DFT results

According to PBEsol, monoclinic In$_{2}$GaAl$_{3}$P$_{6}$ (Cm) (+2% uniaxial strain along [010]) has a volume of 22.1 Å³ per atom. According to r2SCAN, cubic Mg$_{2}$AgGe (F$\bar{4}$3m) has a volume of 18.9 Å³ per atom. When unstrained InTe (Fm-3m) is measured, the volume is 29.22 Å³/atom (diffraction). According to PBE, NaCl-type indium(II) telluride (-1% biaxial strain in the (001) plane) has a volume of 30.7 Å³ per atom. Experiment gives GaN (P63mc) a volume of 11.52 Å³/atom (diffraction). At the PBE level, wurtzite GaN (P63mc) shows a volume of 11.8 Å³ per atom.